compound & space group & case & functional & remark & result & measured \\
\hline
ordered Rb$_{2}$Se$_{0.5}$Te$_{0.5}$ & No. 166 & - & vdW-DF3-opt1 & - & V/N 45.3 Å³/atom & - \\
titanium gallium carbide Ti$_{3}$GaC & No. 221 & - & WC & - & near-Fermi-level density of states (DOS, window half-width ≈ 0.4 eV) 0.658 states/eV per atom & - \\
CsCl-type RuSi & Pm-3m & - & LDA & without LO-TO splitting & maximum zone-center phonon frequency (no LO-TO splitting) 243 cm^-1 & - \\
Sr2SCl2 & P-3m1 & - & PET-OMAD-S+D3(BJ) (machine-learned potential) & - & minimum optical phonon frequency ω$_{min}$ at the Γ point (imaginary modes negative) 86.92 cm^-1 & - \\
CaLa$_{2}$SiO$_{6}$ & No. 148 & - & MACE-MPA-0 (machine-learned potential) & - & bulk modulus 140 GPa & - \\
OsO4 & I-42m & at 2 GPa & rVV10 & without LO-TO splitting & maximum zone-center phonon frequency (no LO-TO splitting) 970 cm^-1 & - \\
Co-Al compound CoAl$_{4}$ & No. 139 & +2.25% shear strain between [110] and [001] & LDA & - & near-Fermi-level density of states (DOS, window half-width ≈ 0.2 eV) 0.428 states/eV per atom & - \\
SnPbGe2Si8 & P1 & +2.4% biaxial strain in the (010) plane, other dimensions held & r2SCAN & - & strain energy 15.04 meV atom⁻¹; ⟨σ$_{∥}$⟩ (tension positive) 4.154 GPa & - \\
bismuth indium sulfide BiInS$_{3}$ & No. 11 & - & PBEsol & - & minimum optical phonon frequency ω$_{min}$ at the Γ point (imaginary modes negative) 39.59 cm^-1 & - \\
Mg2SiO4 & P-3m1 & +1.2% uniaxial strain along [11-20] & HSE06 & - & calculated electronic band gap 6.64 eV & unstrained Mg2SiO4 (forsterite, Pnma): band gap = 8.8 eV (298 K, approximate value) \\
ordered In$_{0.5}$Al$_{0.5}$Te & No. 62 & - & HSE12 & - & calculated direct gap E$_{g}$,dir 0.460 eV & - \\
Ti3Zn2Al & P4/mmm & - & PET-OMat-S (machine-learned potential) & - & minimum optical phonon frequency ω$_{min}$ at the Γ point (imaginary modes negative) 105.3 cm^-1 & - \\
PtNi2Ga3 & P4/mmm & - & PBEsol & - & minimum optical phonon frequency ω$_{min}$ at the Γ point (imaginary modes negative) 49.70 cm^-1 & - \\
molybdenum vanadium nitride Mo$_{2}$VN$_{3}$ & No. 38 & - & SOGGA & - & V/N 9.3 Å³/atom & - \\
manganese iron boride MnFeB$_{2}$ & No. 38 & +3% biaxial strain in the (001) plane & PBEsol & - & net magnetic moment μ 0.77 μB per atom & unstrained MnFeB2 (alloy, Pnma): saturation moment per atom = 0.6816 μB (magnetometry) \\
AgCu2InSe4 & I-42m & - & PBEsol & - & minimum optical phonon frequency ω$_{min}$ at the Γ point (imaginary modes negative) 51.20 cm^-1 & - \\
hafnium aluminum silicide Hf$_{2}$AlSi$_{2}$ & No. 71 & -0.8% biaxial strain in the (010) plane & PET-MAD-S 1.6 (machine-learned potential) & - & V/N 16.3 Å³/atom & - \\
InAlS3 & C2/m & - & rVV10 & - & V/N 23.7 Å³/atom & - \\
Ti3Mg2 & R-3m & - & EAM (force field) & - & V/N 19.4 Å³/atom & - \\
Cd$_{2}$Pb$_{2}$STe$_{3}$ & No. 156 & - & LDA & without LO-TO splitting & maximum zone-center phonon frequency (no LO-TO splitting) 256 cm^-1 & - \\
Rb2SeO2F4 & I4/mmm & - & r²SCAN+D3(BJ) & - & static dielectric constant κ 4.8 & - \\
Ni-Pd-Co compound NiPd$_{3}$Co$_{4}$ & No. 21 & - & PBEsol & - & near-Fermi-level density of states (DOS, window half-width ≈ 0.2 eV) 1.154 states/eV per atom; DOS spin polarization near E$_{F}$ -72.65 %; Hill shear modulus 85.13 GPa; Hill-averaged Young's modulus 225.8 GPa; maximum spin magnetic moment on a single atom 1.877 μ_B; VRH Poisson's ratio 0.326 & - \\
La-Co-Ga compound LaCoGa$_{3}$ & No. 107 & - & WC & - & near-Fermi-level density of states (DOS, window half-width ≈ 0.2 eV) 0.810 states/eV per atom & - \\
anti-CdI2-type Ti$_{2}$O & - & - & optB88-vdW & - & near-Fermi-level density of states (DOS, window half-width ≈ 0.2 eV) 0.351 states/eV per atom; average Fermi velocity 3.839 10⁵ m/s; direction-averaged Drude plasma frequency 3.607 eV; Drude ħω_p (ab-plane component) 2.988 eV; c-axis Drude plasma frequency 4.603 eV; orientationally averaged ρλ figure of merit 16.63 10⁻¹⁶ Ω m² & - \\
Ir-Ag-Cu compound IrAgCu$_{2}$ & No. 123 & at 5 GPa & HSE06 & - & minimum optical phonon frequency ω$_{min}$ at the Γ point (imaginary modes negative) 89.19 cm^-1 & - \\
Hg-Ni compound HgNi & No. 221 & on the lattice of AuNi & PET-OMat-S (machine-learned potential) & without LO-TO splitting & maximum zone-center phonon frequency (no LO-TO splitting) 212 cm^-1 & - \\
In2S2Te & I41md & - & PBEsol & - & electron band mass 0.21 m0 & - \\
Sr2AlNbO6 & Fm-3m & -0.8% uniaxial strain along [110] & PBEsol & - & strain energy 0.673 meV atom⁻¹; stress along the uniaxial loading direction (positive for tension) -2.311 GPa & - \\
AlB$_{2}$N$_{3}$ & No. 156 & at 2.5 GPa & LDA (VWN) & - & calculated direct gap E$_{g}$,dir 4.194 eV & - \\
ordered In$_{0.6}$Al$_{0.4}$P & No. 119 & - & PBEsol & without LO-TO splitting & maximum zone-center phonon frequency (no LO-TO splitting) 422 cm^-1 & - \\
tungsten indium gallium oxide W$_{2}$InGaO$_{8}$ & No. 44 & at 4.5 GPa & r2SCAN & - & V/N 11.1 Å³/atom & - \\
perovskite RbCaH$_{3}$ & - & - & PET-MAD-S 1.6 (machine-learned potential) & without LO-TO splitting & maximum zone-center phonon frequency (no LO-TO splitting) 1131 cm^-1 & - \\